Calculated properties

Co7Pd2 (P-62m) was studied in PBEsol (remark: without LO-TO splitting), where its top zone-centre optical mode equals 314 cm^-1.

Within r2SCAN+rVV10, TiZrSnS6 (R3) is found to have a D_calc of 3.790 g/cc, an average distance from each atom to its closest neighbor of 2.476 Å, an a-axis length of 6.230 Å, a unit cell dimension c of 17.60 Å and a ⟨d⟩ from the Zr site to its 6 NNs of 2.570 Å.

Within PBEsol, BaSr2CaMg4Co4Cd8 (I4/mmm) is found to have a lowest optical-branch frequency at the BZ center (negative for an imaginary mode) of -29.08 cm^-1.

W3S2Se4 (P3m1, #156) (under uniaxial strain of +0.5% in the [11-20] direction) was studied in HSE06+D3, where its electron effective mass equals 0.36 m0.

Cu6BiSbSe8 (Amm2) (+1.2% biaxial strain in the (001) plane) was studied in PBEsol (remark: doubtful: the average over energy may be far from the value at the Fermi level itself, and can even change the other way), where its density of states N(E) averaged over approximately EF ± 0.4 eV equals 0.548 states/eV per atom.

UZn2P2O10 (C2/m) was studied in PET-OMat-S (machine-learned potential) (remark: without LO-TO splitting), where its top zone-centre optical mode equals 1046 cm^-1.

TiZnSn (P6_3/mmc, #194) was studied in HSE06, where its magnetization M equals 0.41 μB per atom.

LiAcFeH6 (P3m1, #156) (under uniaxial strain of -1% in the [0001] direction) was studied in PBEsol (remark: doubtful), where its reciprocal of the direction-averaged inverse hole effective mass equals 6.180 m0.

CSe2 (P4_2/mnm, #136) was studied in rVV10, where its elastic stiffness constant C33 equals 10.90 GPa, its elastic stiffness constant C44 equals 3.19 GPa and its Poisson's ratio (Hill) equals 0.380.

Cd5SnS5Te (P3m1, #156) was studied in SevenNet-l3i5 (machine-learned potential), where its atomic volume equals 22.9 A^3/atom.

Within r2SCAN+rVV10, Nb3MoN3 (Immm, #71) is found to have a formation energy from the elements of -1.03 eV per atom.

ZnGeTe2 (P4/mmm, #123) was studied in PET-OMAD-S (machine-learned potential), where its atomic volume equals 24.0 A^3/atom.

Within r2SCAN, GdLiS2 (R-3m, #166) (lattice fixed to that of GdInS2) is found to have a largest on-site spin moment of 6.771 μ_B.

BaMnOsO6 (P312, #149) was studied in HSE06 (remark: doubtful), where its largest on-site spin moment equals 2.572 μ_B.

Within PBEsol, Ru2AgCu5 (P3m1, #156) (+3% [0001] uniaxial strain, lateral dimensions fixed) is found to have a density of states N(E) averaged over approximately EF ± 0.2 eV of 0.813 states/eV per atom, an elastic strain energy of 9.309 meV atom⁻¹ and a stress along the uniaxial loading direction (positive for tension) of 7.792 GPa.

K2NaLaF6 (P4/mbm, #127) was studied in HSE06, where its atomic volume equals 18.8 A^3/atom.

Within r2SCAN, HfTiFe3Sb2 (P1, #1) is found to have an atomic volume of 15.4 A^3/atom.

Sr2CrF6 (Cmce) was studied in PBEsol, where its electron effective mass equals 0.83 m0.

Within PET-MAD-S 1.6 (machine-learned potential), Pt3Al (Pm-3m, #221) (+1% biaxial strain parallel to (111)) is found to have an atomic volume of 15.0 A^3/atom.

CoNi4Ag3 (Cmmm, #65) was studied in PET-OMat-S (machine-learned potential), where its atomic volume equals 13.3 A^3/atom.

Within PBEsol, TaNb2VO10 (Cm, #8) is found to have a reciprocal of the direction-averaged inverse hole effective mass of 2.571 m0.

BaIrRhP2 (I-4m2, #119) was studied in r2SCAN, where its compression modulus equals 104 GPa.

Within WC, FePt2Ga (I4/mmm) (-2% uniaxial strain along [001]) is found to have a computed energy gap of 0.00 eV.

Within PBEsol+SOC, T-phase BiFeO3 is found to have a largest on-site spin moment of 3.673 μ_B and a highest atom-resolved orbital moment mL in absolute value of 0.023 μ_B. When BiFeO3 (rhombohedrally distorted perovskite, R3c) is measured, the ordered moment is 4.11 μB (single crystal, for Fe).